When O substituting for N in Hf4TiCN4 (I4/m) (1 in 16) is calculated with r²SCAN, the unit-cell parameter a is 7.143 Å, the lattice parameter c is 4.481 Å, the average of the 6 shortest interatomic distances from the doping site is 2.346 Å and the lattice volume change on a per-atom basis is 0.170 %. When aluminum-site zinc (Zn_Al) in TiNi2Al (P6_3/mmc, hexagonal) (1 in every 8 substituted) is calculated with r²SCAN, the unit-cell parameter a is 3.990 Å, the lattice parameter c is 7.569 Å, the average of the 6 shortest interatomic distances from the doping site is 2.407 Å and the lattice volume change on a per-atom basis is -0.095 %. When P substituting for N (site 2 of 3) in Hf3Zr4N7 (R3) (1 in 14) is calculated with r²SCAN, the unit-cell parameter a is 8.637 Å, the lattice parameter c is 8.003 Å, the average of the 6 shortest interatomic distances from the doping site is 2.448 Å and the lattice volume change on a per-atom basis is 3.732 %. When Sb substituting for Hg in HgTe (F-43m) (6.25% Sb) is calculated with r²SCAN, the unit-cell parameter a is 6.623 Å, the average of the 4 shortest interatomic distances from the doping site is 2.999 Å and the lattice volume change on a per-atom basis is 2.055 %. We ran GGA-PBEsol on Si substituting for C in Mn23C6 (Fm-3m) (1 in 6) (remark: doubtful) and found that its unit-cell parameter a is 10.36 Å, its average of the 8 shortest interatomic distances from the doping site is 2.223 Å and its lattice volume change on a per-atom basis is 3.607 %. We ran GGA-PBEsol on MgCo2As2 (Fmmm, orthorhombic) and found that its unit-cell parameter a is 5.562 Å, its unit cell dimension b is 5.577 Å, its lattice parameter c is 9.524 Å, its calculated density is 6.565 g/cm^3, its mean NN distance is 2.435 Å and its average nearest-neighbor distance around As (CN = 5) is 2.317 Å. We ran GGA-PBEsol on lead-site bismuth (Bi_Pb) (site 1 of 2) in Pb3CdSn2S6 (P-1, triclinic) (1 in every 9 substituted) and found that its unit-cell parameter a is 4.114 Å, its unit cell dimension b is 8.190 Å, its lattice parameter c is 9.157 Å, its average of the 6 shortest interatomic distances from the doping site is 2.844 Å and its lattice volume change on a per-atom basis is 0.014 %. We ran r²SCAN on CaRh2In (R-3m, rhombohedral) and found that its unit-cell parameter a is 4.603 Å, its lattice parameter c is 14.76 Å, its calculated density is 6.637 g/cm^3, its mean NN distance is 2.685 Å and its average nearest-neighbor distance around Ca (CN = 2) is 2.728 Å. When aluminum-site germanium (Ge_Al) in Fe3Ni4Al (C2/m, monoclinic) (1 in every 4 substituted) is calculated with r²SCAN, the unit-cell parameter a is 5.130 Å, the unit cell dimension b is 5.130 Å, the lattice parameter c is 7.391 Å, the average of the 12 shortest interatomic distances from the doping site is 2.519 Å and the lattice volume change on a per-atom basis is 0.119 %. When gallium-site germanium (Ge_Ga) (12-fold site) in ZrIrGa5 (P4/mmm, tetragonal) (1 in every 20 substituted) is calculated with r²SCAN, the unit-cell parameter a is 4.230 Å, the lattice parameter c is 6.685 Å, the average of the 12 shortest interatomic distances from the doping site is 2.941 Å and the lattice volume change on a per-atom basis is 0.169 %. We ran r²SCAN on cadmium-site gold (Au_Cd) (next to 1 S and 3 Se) in Cd5HgS2Se4 (P3, trigonal) (1 in every 15 substituted) and found that its unit-cell parameter a is 7.378 Å, its lattice parameter c is 7.019 Å, its average of the 4 shortest interatomic distances from the doping site is 2.564 Å and its lattice volume change on a per-atom basis is -0.696 %. We ran r²SCAN on NiB2SiO6 (R-3) and found that its unit-cell parameter a is 4.477 Å and its lattice parameter c is 13.90 Å. When palladium-site indium (In_Pd) in NbPd2 (Immm, orthorhombic) (1 in every 18 substituted) is calculated with r²SCAN, the unit-cell parameter a is 2.825 Å, the unit cell dimension b is 3.973 Å, the lattice parameter c is 8.438 Å, the average of the 12 shortest interatomic distances from the doping site is 2.855 Å and the lattice volume change on a per-atom basis is 1.335 %. We ran r²SCAN on YAuSi (P63mc) and found that its unit-cell parameter a is 4.254 Å, its lattice parameter c is 7.908 Å, its calculated density is 8.414 g/cm^3, its mean NN distance is 2.677 Å and its shortest interatomic contact is 2.458 Å. As measured, it has a = 4.288, c = 7.546 Å (diffraction). We ran HSE on bismuth-site antimony (Sb_Bi) in Cs4Au2AsBi (Amm2, orthorhombic) (1 in every 4 substituted) and found that its unit-cell parameter a is 7.180 Å, its unit cell dimension b is 11.53 Å, its lattice parameter c is 7.973 Å, its average of the 2 shortest interatomic distances from the doping site is 2.672 Å and its lattice volume change on a per-atom basis is -0.622 %. When Bi substituting for Cu in Cu2GeS3 (Imm2) (1 in 10) is calculated with r²SCAN, the unit-cell parameter a is 3.947 Å, the unit cell dimension b is 11.18 Å, the lattice parameter c is 5.222 Å, the average of the 4 shortest interatomic distances from the doping site is 2.740 Å and the lattice volume change on a per-atom basis is 4.933 %. When Mg2CdZnSe4 (Cm, monoclinic) is calculated with HSE, the unit-cell parameter a is 7.258 Å, the unit cell dimension b is 4.190 Å, the lattice parameter c is 13.96 Å, the calculated density is 4.307 g/cm^3, the mean NN distance is 2.545 Å and the average nearest-neighbor distance around Cd (CN = 4) is 2.633 Å. We ran r²SCAN on Pd substituting for Pb in PbO2 (Pnma) (1 in 8) and found that its unit-cell parameter a is 8.132 Å, its unit cell dimension b is 3.438 Å, its lattice parameter c is 5.607 Å, its average of the 7 shortest interatomic distances from the doping site is 2.179 Å and its lattice volume change on a per-atom basis is -2.523 %. When Ca2Rh2Sb (C2/c, monoclinic) is calculated with r²SCAN, the unit-cell parameter a is 9.953 Å, the unit cell dimension b is 5.697 Å, the lattice parameter c is 7.929 Å, the calculated density is 6.179 g/cm^3, the mean NN distance is 2.792 Å and the conventional unit-cell parameter β is 102.9 degrees. When MgLaCuP2 (P3m1, trigonal) is calculated with r²SCAN, the unit-cell parameter a is 4.144 Å, the lattice parameter c is 6.918 Å, the calculated density is 4.660 g/cm^3, the mean NN distance is 2.578 Å and the average nearest-neighbor distance around P (CN = 4) is 2.526 Å. We ran HSE06+D3 on SnP2O6F2 (P-3) and found that its unit-cell parameter a is 5.076 Å, its lattice parameter c is 6.710 Å, its calculated density is 3.490 g/cm^3, its mean NN distance is 1.559 Å and its mean interlayer d-spacing is 6.710 Å. We ran r2SCAN+D3(BJ) on hafnium-site zirconium (Zr_Hf) (site 3 of 4) in ordered HfS0.25Se1.75 (Pm, monoclinic) (1 in every 8 substituted) and found that its unit-cell parameter a is 6.486 Å, its unit cell dimension b is 3.746 Å, its lattice parameter c is 12.33 Å, its average of the 6 shortest interatomic distances from the doping site is 2.651 Å and its lattice volume change on a per-atom basis is 0.146 %. When arsenic-site silicon (Si_As) (site 6 of 8) in In3GaAl4As8 (Pm, monoclinic) (1 in every 16 substituted) is calculated with r²SCAN, the unit-cell parameter a is 8.256 Å, the unit cell dimension b is 4.117 Å, the lattice parameter c is 12.39 Å, the average of the 4 shortest interatomic distances from the doping site is 2.448 Å and the lattice volume change on a per-atom basis is 0.178 %. We ran r²SCAN on Cd2ZnTe3 (P1) and found that its unit-cell parameter a is 6.398 Å, its unit cell dimension b is 7.856 Å and its lattice parameter c is 9.070 Å.